Ga₂NP in Cm, No. 8 was studied in r2SCAN (remark: doubtful: it includes the strain energy of another functional's geometry), where its formation energy per atom equals -0.41 eV per atom.
Bi₃SbSe₃Te₃ in Pm, No. 6 was studied in PBE+D3(BJ), where its formation energy per atom equals -0.26 eV per atom.
CuCaAlAs₂ in Pmmm, No. 47 was studied in PBE+D4, where its formation energy per atom equals -0.06 eV per atom.
Within MACE-MPA-0 (machine-learned potential), lithium hydride (LiH) in Fm3̄m, No. 225 is found to have a formation energy per atom of -0.47 eV per atom. Measurements on it find a formation enthalpy of -90.54 kJ/mol (powder, 298.15 K, National Bureau of Standards evaluation of thermochemical measurements).
Sc₂CO in R3̄m, No. 166 was studied in PBE, where its formation energy per atom equals -1.95 eV per atom.
Within PBEsol, Re₂OsB₂ in P4/mbm, No. 127 is found to have a formation energy per atom of -0.09 eV per atom.
AgB₃P₃ in Pm, No. 6 was studied in PET-OMAD-S (machine-learned potential), where its formation energy per atom equals 0.21 eV per atom.
Ce₂GdO₃ in P3̄m1, No. 164 was studied in SevenNet-0 (machine-learned potential), where its formation energy per atom equals -2.91 eV per atom.
PtPdNi2Ge4 in Pm was studied in WC (remark: doubtful: it includes the strain energy of another functional's geometry), where its formation energy per atom equals -0.41 eV per atom.
InGaAl₂N₄ in P4̄2m, No. 111 was studied in PET-OMat-S (machine-learned potential), where its formation energy per atom equals -0.79 eV per atom.
Mg2SnGeO6 in R3 was studied in r2SCAN (remark: doubtful: it includes the strain energy of another functional's geometry), where its formation energy per atom equals -2.35 eV per atom.
Within PBEsol, Gd2AuSn4 in P-4m2 is found to have a formation energy per atom of -0.60 eV per atom.
AlGa3B4N4P4 in P-6m2 was studied in PBE+D3(BJ), where its formation energy per atom equals -0.17 eV per atom.
Within rev-vdW-DF2, PbBi2Sb2Te7 in P3m1 is found to have a formation energy per atom of -0.21 eV per atom.
Within PBEsol, Ga₃PAsSb in P3m1, No. 156 is found to have a formation energy per atom of -0.22 eV per atom.
Within MACE-MPA-0 (machine-learned potential), tin telluride (SnTe) in Cmcm, No. 63 (remark: doubtful: it includes the strain energy of another functional's geometry) is found to have a formation energy per atom of -0.27 eV per atom. In the lab, SnTe (NaCl structure (B1), Fm-3m) shows a formation enthalpy of -61.2 kJ/mol (298 K).